Pd substituting for Ir in RuIr3 in P63/mmc (1 in 18) was studied in TM, where its average DOS within approximately ±0.4 eV of the Fermi level equals 1.118 states/eV per atom.
Within r²SCAN+SOC, the PtPd4Bi(100) surface in C2/m (9.3 Å slab) is found to have a calculated band-gap energy of 0.00 eV.
Within r2SCAN meta-GGA, the CsCl-type CaHg(110) surface (10.5 Å slab) is found to have a specific surface energy of 0.66 J m-2.
the Sr4In2Ga(10-11) surface in R-3m (9.5 Å slab) was studied in r2SCAN meta-GGA, where its avg. NN distance rNN equals 3.343 Å, its geometric slab thickness excluding atomic radii equals 8.175 Å and its shortest interatomic distance equals 3.238 Å.
Fe substituting for Co (next to 4 Ge and 4 Si) in Co2Ni2Ge3Si5 in Cm (16.7% Fe) was studied in HSE12, where its average DOS within approximately ±0.4 eV of the Fermi level equals 0.172 states/eV per atom.
P substituting for Te in alpha-TeO2 in P41212 (1 in 8) was studied in r2SCAN meta-GGA, where its substitution energy equals -2.13 eV.
the Ba3LaO4(100) surface in I4/mmm (13.4 Å slab) was studied in N12, where its calculated band-gap energy equals 0.00 eV.
The (10-10) surface of PtNi3 in R-3m (4.5 Å film) was studied in HSE06 hybrid DFT (remark: doubtful: it includes the strain energy of another functional's geometry), where its specific surface energy equals 1.79 J m-2.
Within DFT (PBEsol), the Ni4ZnO5(001) surface in Immm (7.3 Å slab) (remark: not the ground state) is found to have a magnetic moment per atom of 0.52 μ_B/atom.
Within optPBE-vdW, the LaRuSn3(100) surface in I4mm (4.7 Å slab) (remark: doubtful) is found to have an average DOS within approximately ±0.2 eV of the Fermi level of 0.619 states/eV per atom.
Within r²SCAN+rVV10, molybdenum on the mercury site (Mo(Hg)) in stannite-type Cu2HgSnS4 (on 1 of 4 sublattice sites) (remark: doubtful: the moment doesn't fit the electron count, so bands are partly filled on this k-mesh) is found to have a net spin magnetic moment per cell of 1.111 μB and a largest on-site spin moment of 0.739 μB.
The (001) surface plane of roterbärite (CuPdBiSe3) (13.3 Å slab) was studied in HSE12, where its conduction band minimum below the vacuum level equals 4.13 eV.
Within HSE06 hybrid DFT, carbon on the nitrogen site (C(N)) (3-fold site) in Zr3N4 in R-3m (on 1 of 28 sublattice sites) is found to have a calculated largest gap near EF of 1.779 eV and a calculated E_gap (HOMO-LUMO) of 0.000 eV. Measurements on undoped Zr3N4 (cubic Th3P4 type, I-43d) find a band gap of 1.6 eV (direct; spectroscopy combined with theory, soft X-ray spectroscopy).
Within DFT (PBEsol), the Cd4S3Se(010) surface in C2/m (7.7 Å slab) is found to have a specific surface energy of 0.62 J m-2.
Within DFT-LDA, the neutral scandium vacancy (V(Sc)) (site 4 of 5) in YSc5InN7 in Cm (28-atom cell, chemical potentials of the pure elements) (remark: doubtful: it includes the strain energy of another functional's geometry) is found to have an E_f of 9.82 eV.
Within r2SCAN meta-GGA, tetragonal Sr2FeMoO6 in I4/m is found to have an average volume per atom of 12.3 Å3/atom. Measurements on Sr2FeMoO6 (I4/mmm) find a volume of 12.28 Å³/atom (diffraction).
ZrTi2Ir in Ama2 was studied in DFT (PBEsol), where its enthalpy of formation equals -0.50 eV/atom.
Within DFT (PBEsol), the Zr6N5O(010) surface in C2/m (9.7 Å slab) is found to have an average DOS within approximately ±0.2 eV of the Fermi level of 0.547 states/eV per atom.
Within r²SCAN+rVV10, platinum on the palladium site (Pt(Pd)) in MnFe2Pd2Ni7 in P-4m2 (on 1 of 8 sublattice sites) is found to have an average DOS within approximately ±0.4 eV of the Fermi level of 0.540 states/eV per atom, a spin polarisation of the electronic states near the Fermi level of -47.97 %, a net spin magnetic moment per cell of 64.2 μB and a largest on-site spin moment of 3.881 μB.
the InGa4Al(100) surface in C2/m (10.2 Å slab) was studied in HSE06 hybrid DFT, where its calculated band-gap energy equals 0.00 eV.
Iridium on the antimony site (Ir(Sb)) (site 1 of 2) in weberite-type Ca2Sb2O7 (on 1 of 8 sublattice sites) was studied in r2SCAN meta-GGA (remark: doubtful: differences from other cells or methods may come from unequal k-meshes, smearings or other settings), where its largest on-site spin moment equals 0.973 μB.
Barium on the strontium site (Ba(Sr)) in Sr2RuAlO6 in Fm-3m (on 1 of 8 sublattice sites) was studied in PBEsol+DMFT (remark: not the ground state), where its maximum PM-phase persistent d-shell moment equals 2.307 μB and its largest instantaneous d-shell magnetic moment equals 2.631 μB.
Within DFT (PBEsol), vanadium on the indium site in corundum-type In2O3 in R-3c (on 1 of 16 sublattice sites) (remark: doubtful: the moment doesn't fit the electron count, so bands are partly filled on this k-mesh) is found to have a net spin magnetic moment per cell of 1.482 μB and a largest on-site spin moment of 1.181 μB.
Within r²SCAN+D3(BJ)-ATM, mercury on the silver site (Hg(Ag)) in CsRb2Ag3Bi2 in R-3m (on 1 of 12 sublattice sites) is found to have a calculated E_gap (HOMO-LUMO) of 0.000 eV.